Computed values

Ca5Au2O8 (I4/mmm, #139) / DFT (r2SCAN) / effective mass of electrons: 0.54 m_0
TiRu2 (P-6m2, #187) / PET-OMAD-S (machine-learned potential) / mean atomic volume: 14.0 Å^3/atom
CaMgLi (I4mm, #107) / DFT (LDA) / mean atomic volume: 25.4 Å^3/atom
ordered Ge0.125Si0.875C (F-43m, #216) / GFN1-xTB (tight binding) / lowest q = 0 optical phonon frequency ν_opt (minus sign if imaginary): 183.1 cm⁻¹
HfAgIn (P63/mmc, #194) / hybrid DFT (HSE06) / mean density of states in a window of roughly ±0.2 eV centred on E_F: 0.525 states/eV per atom
BaCaMg2 (P4/mmm), on the lattice of BaSrMg2 / DFT-PBEsol / mean density of states in a window of roughly ±0.2 eV centred on E_F: 0.963 states/eV per atom / average v_F: 3.647 10⁵ m/s
NbIrGa (P-62m, #189) / SG4 / mean density of states in a window of roughly ±0.2 eV centred on E_F: 0.377 states/eV per atom
Y2Pt2Sn (Immm) / HSE12s / mean atomic volume: 21.8 Å^3/atom
HfAu2Cu (P4/mmm, #123), on the lattice of TaAu2Cu / AM05 / mean density of states in a window of roughly ±0.2 eV centred on E_F: 0.531 states/eV per atom
RhIn2 (Cmc21, #36), +1.5% uniaxial strain along [001] / DFT (r2SCAN) / lowest q = 0 optical phonon frequency ν_opt (minus sign if imaginary): 32.58 cm⁻¹
theta-MnN / SCAN / magnetic moment: 0.00 μ_B/atom
Ag5Al (P4/mmm, #123), at 1.5 GPa / r2SCAN+SOC / mean atomic volume: 16.7 Å^3/atom
NaTlCdSe2 (C2/m, #12) / DFT-PBEsol / volumetric mass density: 5.994 g/cm^3 / mean nearest-neighbor separation: 2.801 angstrom / a-axis lattice constant: 16.99 angstrom / lattice constant b: 4.470 angstrom / c lattice constant: 8.287 angstrom / angle between the a and c axes of the conventional cell: 118.8 degrees
Mg2NiCu3 (R-3m) / optB88-vdW / mean atomic volume: 14.0 Å^3/atom
Rh3Ir (Pm-3m, #221), -1.5% uniaxial strain along [001] / PET-OMat-S (machine-learned potential) / mean atomic volume: 14.1 Å^3/atom
Mg3ZnS2Se2 (C2, #5) / DFT (LDA) / mean atomic volume: 23.1 Å^3/atom
C15 CaAl2 (Fd-3m, #227) / PET-MAD-S 1.6 (machine-learned potential) / mean atomic volume: 21.3 Å^3/atom [measured: volume 21.49 Å³/atom (diffraction)]
CGe2Si7 (R3m, #160) / PET-OMat-S (machine-learned potential) / VRH shear modulus G: 55.73 GPa / Young's modulus (Voigt–Reuss–Hill average): 137.8 GPa / elastic stiffness c11: 153.6 GPa / elastic stiffness c12: 50.18 GPa / elastic stiffness c13: 44.14 GPa / elastic stiffness c33: 203.2 GPa
Xe (P63/mmc, #194), at 3 GPa / optB86b-vdW / lowest q = 0 optical phonon frequency ν_opt (minus sign if imaginary): 40.07 cm⁻¹
SrLaO4 (Cm) / HSEsol / calculated energy band gap: 0.00 eV
Al3Bi2SbO6 (C2/m, #12) / hybrid DFT (HSE06) / B_0: 156 GPa
CrMn2Ni (P4/mmm, #123), +1.5% uniaxial strain along [100] / optB88-vdW (remark: doubtful) / mean density of states in a window of roughly ±0.2 eV centred on E_F: 0.967 states/eV per atom / average v_F: 2.212 10⁵ m/s / spin polarisation of the electronic states near the Fermi level: -19.78 % / max. atomic spin moment m_s: 3.110 Bohr magnetons
SrMg5P4 (P-3m1, #164) / optB88-vdW / elastic stiffness c13: 30.71 GPa / elastic stiffness c33: 103.6 GPa / elastic stiffness c44: 38.18 GPa / ν_H: 0.258 / longitudinal sound velocity v_l (polycrystalline): 6.478 km/s / speed of sound (shear waves, polycrystal): 3.699 km/s
MnFe2Si (Fm-3m) / DFT (LDA) / lowest q = 0 optical phonon frequency ν_opt (minus sign if imaginary): 265.7 cm⁻¹